Simulation summary

LiCaRuGa3 in R3m, -0.75% biaxial strain in the (0001) plane; PBEsol+DMFT; largest lasting moment of a d shell in the paramagnet 0.144 μB; largest instantaneous moment of a d shell 1.455 μB; mass enhancement of the quasiparticles 1.100
HInSe2 in R3m; rSCAN; calculated smallest direct gap 1.678 eV
KBiTi2O6 in P4mm; PBEsol; energy of formation -2.5 eV per atom
Mo2ReSSe5 in Cm, -2.4% biaxial strain in the (001) plane; r²SCAN+D3(BJ); lattice constant a 5.535 Å; lattice constant b 9.558 Å; lattice constant c 6.786 Å; density 7.727 g/cm³; mean distance to the nearest neighbour 2.447 Å; shortest distance from S to its first shell of neighbours 2.355 Å
NbCd2Ag in P4/mmm; PET-OMAD-S (machine-learned potential); lowest optical phonon at the zone centre (negative if imaginary) 85.20 cm⁻¹
Na2LaBiS4 in P2/m, +1.5% uniaxial strain along [100]; r²SCAN+D4 (remark: without LO-TO splitting); top optical phonon 266 cm⁻¹
2H-silicon carbide in P63mc, +0.75% biaxial strain in the (11-20) plane; DD-r²SCANH; calculated band gap 3.4 eV [measured: unstrained SiC (2H, P63mc): band gap 3.2 eV]
aluminum nitride (AlN), -2.4% biaxial strain in the (10-10) plane; r²SCAN (remark: without LO-TO splitting); top optical phonon 772 cm⁻¹ [measured: AlN (F-43m): highest zone-centre phonon 646 cm⁻¹ (film, infrared spectroscopic ellipsometry)]
Ir5LiAl4 in P4/mmm; PBEsol (remark: without LO-TO splitting); top optical phonon 530 cm⁻¹
K2Na2SSe in P4mm; r²SCAN; volume 27 Å³ per atom
RuIr3 in Cmmm; r²SCAN; electron-phonon coupling constant λ 0.466; electrons' mean free path at 300 K 7.372 nm
C40 CrSi2 in P6222, -2.4% uniaxial strain along [0001]; r²SCAN; lattice constant a 4.390 Å; lattice constant c 6.165 Å; density 5.236 g/cm³; mean distance to the nearest neighbour 2.414 Å; shortest distance from Cr to its first shell of neighbours 2.415 Å; longest distance from Cr to its first shell of neighbours 2.537 Å [measured: unstrained CrSi2 (C40, P6222): density 5 g/cm³ (pycnometry); unstrained CrSi2 (γ hP9, P6222): a = 4.42 Å]
Ba2SrMg in F-43m; HSE06; calculated band gap 0.0 eV
La2Ni3Ge in P-6m2, -1% biaxial strain in the (0001) plane; HSE06; lowest optical phonon at the zone centre (negative if imaginary) 73.33 cm⁻¹
Al2InP3 in P6322, -3.6% biaxial strain in the (10-10) plane, other dimensions held; r²SCAN; density of states within about 0.4 eV of the Fermi level 0.235 states/eV per atom; energy relative to the unstrained cell 37.59 meV/atom; mean in-plane stress, positive in tension -10.31 GPa
Cd3Hg2S2Te3 in Imm2; HSE06; mean electron mass 0.08 electron masses
AgNaCdSiS4 in I-4; HSE06; elastic Debye temperature 251.2 K
Li5Pt in P4/mmm; HSE06; volume 17 Å³ per atom
BaBePH in P3m1; PBEsol; mean electronic relative permittivity 9.402; long-wavelength refractive index (mean over directions) 3.066
Ga2AlB2N5 in R3m; PBEsol; bulk modulus 234 GPa
SnGe2Si5 in R3m; r²SCAN; energy of formation 0.1 eV per atom
GaB3Sb2As2 in Cm, +2% uniaxial strain along [010]; LC-ωPBE; calculated smallest direct gap 5.574 eV
CoCu2Sn2 in P3m1, at 16 GPa; MACE-MPA-0 (machine-learned potential); volume 15 Å³ per atom
Be2Zn3SSe4 in R3m, at 2 GPa; r²SCAN0; volume 19 Å³ per atom
CsCa4P2As in P4/mmm; HSE06; calculated band gap 1.3 eV
TaB4 in P63/mmc; SCAN; volume 9 Å³ per atom
Sr2Na2AsPO8 in Amm2; DD-RSH-CAM+SOC; calculated smallest direct gap 8.197 eV
LaSbAs2O8 in I-4; MACE-MPA-0+D3(BJ) (machine-learned potential); volume 13 Å³ per atom
CsMgBeBr5 in P1, on the lattice of CsMgBeCl5; PET-MAD-S 1.6 (machine-learned potential) (remark: without LO-TO splitting); top optical phonon 564 cm⁻¹
HfFeCoGa in F-43m; r²SCAN; volume 13 Å³ per atom
NaRh3B in P6/mmm; r²SCAN; volume 14 Å³ per atom
Cr4Ir3Rh in I4/mmm; PET-OMat-S (machine-learned potential); elastic Debye temperature 459.8 K